* orthorhombic GdRhAs in Pnma, #62: r2SCAN density 9.87 g/cm^3, cohesive energy E<sub>c</sub> 5.28 eV/atom, total density of states (TDOS) at E<sub>F</sub> 0.64 per eV per atom
* monoclinic Cs<sub>6</sub>Cu<sub>4</sub>O<sub>9</sub> in Cm, #8: r2SCAN maximum magnetic moment on an individual atom 0.50 Bohr magnetons, magnetization 0.00 T, energy gain of the FM state over the most stable alternative spin configuration -1 meV per magnetic atom
* Cs2AgFeF6 in P4/mmm: r2SCAN+U magnetization M 0.00 μB per atom
* rhombohedral Ag<sub>2</sub>RuTaO<sub>6</sub> in R-3, #148: r2SCAN maximum magnetic moment on an individual atom 1.36 Bohr magnetons, magnetization 0.00 T, absolute spin polarisation at the Fermi level 0.0 %, energy gain of the FM state over the most stable alternative spin configuration -121.3 meV per magnetic atom
* monoclinic KTcO(PO<sub>4</sub>) in C2/m, #12: r2SCAN maximum magnetic moment on an individual atom 1.11 Bohr magnetons, magnetization 0.00 T, energy gain of the FM state over the most stable alternative spin configuration -219 meV per magnetic atom
* orthorhombic NdNiGa in Pnma, #62: PBE atomic volume 19.4 Å3/atom
* cubic CdTe in Fm-3m, #225: PBE atomic volume 36.7 Å3/atom; vs measured: CdTe (F-43m): volume = 34.01 Å³/atom (diffraction)
* orthorhombic NaLi(BF<sub>4</sub>)<sub>2</sub> in Amm2, #38: r2SCAN0 calculated band gap E<sub>g</sub> 12.13 eV
* orthorhombic LaCo<sub>3</sub>Cu<sub>2</sub>As<sub>3</sub> in Cmcm, #63, ISPIN = 1: r2SCAN formation energy from the elements -0.36 eV/atom
* TbHg3 in P63/mmc: PBE (remark: 4f moments left out) magnetization M 0.00 μB per atom
* tetragonal ordered InSb<sub>0.5</sub>As<sub>0.5</sub> in I-42d, #122: HSE06 with spin-orbit coupling difference between the direct and fundamental band gaps (HSE06+SOC) 0.00 eV, decrease in the HSE06 bandgap on including SOC 0.18 eV
* trigonal LaTiTaO<sub>6</sub> in P-31c, #163: HSE06 atomic volume 13.5 Å3/atom